Calculations on CaSnZr2S6 (space group P4/mmm) with SevenNet-l3i5 (machine-learned potential) yield a wavenumber of the lowest-lying optical phonon at the Brillouin zone centre (negative if imaginary) of -142.5 cm^-1.

Calculations on PZT 50/50 (space group Amm2) with SevenNet-l3i5+D3(BJ) (machine-learned potential) (remark: without LO-TO splitting) yield a highest-frequency Γ mode without LO–TO splitting of 701 cm^-1.

Calculations on GeO2 (space group I41/amd) with PBE yield an average volume per atom of 10.7 Å^3/atom. When GeO2 (P42/mnm) is measured, the volume is 9.26 Å³/atom (diffraction).

With PBE, we obtain for yttrium gallium aluminum nitride (Y₆GaAlN₈) (space group P3m1) (on the lattice of In6GaAlN8) a m_e* of 0.44 m_e.

Calculations on intermetallic Nb₂RuCo₃ (space group P6₃/mmc) with PET-OMat-S (machine-learned potential) yield an elastic stiffness constant C44 of 69.70 GPa, a Poisson's ratio (Hill) of 0.325, a longitudinal acoustic velocity (polycrystalline average) of 5.901 km s⁻¹, a v_t (polycrystal) of 3.003 km s⁻¹ and a Debye temperature Θ_D from the average sound velocity of 422.0 K.

With r2SCAN, we obtain for Cu₂ZnSnS₃Se (space group P1) (+1.2% uniaxial strain along [010]) a calculated direct gap E_g,dir of 0.382 eV.

With PBEsol, we obtain for SnGeSe2 (space group R-3m) (+3.6% uniaxial strain along [11-20], other dimensions held) an E_strained − E_unstrained of 9.889 meV/atom and a uniaxial stress (tension positive) of 3.554 GPa.

Calculations on Ge₂BiSb₃Te₈ (space group Cm) (-3% uniaxial strain along [010]) with r2SCAN yield an E_strained − E_unstrained of 3.929 meV/atom and a uniaxial stress (tension positive) of -1.462 GPa.

With r2SCAN, we obtain for yttrium indium fluoride (YInF₆) (space group P4/mmm) (-1.5% biaxial strain in the (110) plane) an out-of-plane strain normal to (110) of 1.403 %.

Calculations on ZrSn2PtSe8 (space group C2/m) (on the lattice of ZrSn2PtS8) with PBEsol yield a density of electronic states g(E) within roughly 0.4 eV on either side of the Fermi level of 0.261 states/eV per atom.

Calculations on InAlAsSb (space group Pmm2) with LDA yield an average volume per atom of 27.5 Å^3/atom.

With PBEsol, we obtain for Ti4WC5 (space group R-3m) (+2% uniaxial strain along [0001], other dimensions held) a calculated electronic band gap of 0.00 eV.

Calculations on ordered Ta₀.₄Nb₀.₆C (space group P6̄m2) with PET-OMat-S (machine-learned potential) (remark: without LO-TO splitting) yield a highest-frequency Γ mode without LO–TO splitting of 645 cm^-1.

Calculations on HgAs₂O₆ (space group P3̄1m) (+2.25% biaxial strain in the (0001) plane, other dimensions held) with PET-OMat-S (machine-learned potential) yield a wavenumber of the lowest-lying optical phonon at the Brillouin zone centre (negative if imaginary) of 82.97 cm^-1.

Calculations on L12 LaSn3 (space group Pm-3m) with rev-vdW-DF2 yield a wavenumber of the lowest-lying optical phonon at the Brillouin zone centre (negative if imaginary) of 53.08 cm^-1.

Calculations on magnesium tin oxide (MgSnO₂) (space group P4mm) with PBE0@PBE yield a calculated direct gap E_g,dir of 3.612 eV.

With LDA, we obtain for Bi2Te3 (space group R-3m) (+0.8% biaxial strain in the (0001) plane) an average volume per atom of 33.4 Å^3/atom. As measured, unstrained Bi2Te3 (R-3m) has a volume of 33.95 Å³/atom (diffraction).

With PBEsol, we obtain for ordered Ga₁.₅Al₀.₅O₃ (space group Cm) (-1.5% uniaxial strain along [001]) an E_strained − E_unstrained of 1.779 meV/atom and a uniaxial stress (tension positive) of -3.481 GPa.

Calculations on copper zinc oxide (CuZnO₂) (space group P3m1) with revPBE yield an E_f of -0.85 eV atom⁻¹.

With optB86b-vdW, we obtain for CdI2-type hafnium diselenide (-1.5% biaxial strain in the (0001) plane) an average volume per atom of 24.3 Å^3/atom.

Calculations on Na9Pb4 (space group Cmcm) with PBEsol yield a density of electronic states g(E) within roughly 0.4 eV on either side of the Fermi level of 0.292 states/eV per atom.

With AM05, we obtain for nickel titanium antimonide (NiTiSb) (space group F4̄3m) (on the lattice of NiMnSb) a magnetic moment per atom of 0.00 Bohr magnetons per atom.

With PET-OMat-S+D3(BJ) (machine-learned potential), we obtain for ordered ZnSe₀.₅Te₀.₅ (space group P3m1) a wavenumber of the lowest-lying optical phonon at the Brillouin zone centre (negative if imaginary) of 36.07 cm^-1.

With HSEsol, we obtain for W2GeSiO8 (space group C2/m) a calculated electronic band gap of 0.00 eV.